Simulation summary

- Li2SnTeO6 [Pnn2]: G₀W₀@r2SCAN bandgap calculated with G0W0 5.12 eV [measured: band gap 4.0 eV]
- Ga2HfSe4 [P3m1]: HSE06 heat of formation -1.06 eV atom⁻¹
- monoclinic FeCuGe2O6 [C2/c]: r2SCAN+U largest local moment 3.57 μB, net magnetization 0.00 T, energy of the lowest non-ferromagnetic order relative to the ferromagnetic state -4 meV per magnetic atom
- hexagonal HfCaN2 [P63mc]: r2SCAN mean atomic volume 13.2 A^3/atom
- orthorhombic potassium pentafluoroaluminate [Cmcm]: r2SCAN heat of formation -3.49 eV atom⁻¹
- cubic beryllium aluminate [Fd-3m]: a fit to the RPA's screening (on r2SCAN's bands) inverse screening length 1.52 Å⁻¹
- hexagonal MgLiSb [P63mc]: r2SCAN+rVV10 mean atomic volume 24.1 A^3/atom
- monoclinic Al4Sc9N6 [C2/m]: r2SCAN elastic shear modulus 96 GPa, Young's modulus 234 GPa
- Fe3Pt [P4/mmm]: r2SCAN density 11.70 g/cc, signed distance to the hull of all other phases (positive above) 28 meV atom⁻¹, cohesive energy 5.10 eV atom⁻¹, density of states at the Fermi energy 0.44 per eV per atom
- triclinic Ta7IrYK7O24 [P1]: r2SCANh mean atomic volume 12.6 A^3/atom
- tetragonal Y3Sr2O3N2 [I4/mmm]: r2SCAN+rVV10 magnetic moment per atom 0.00 μB/atom
- Mo2SiSe2S4 [Cmm2], (041) surface: r2SCAN+rVV10 (remark: may be polar) surface formation energy 0.65 J/m2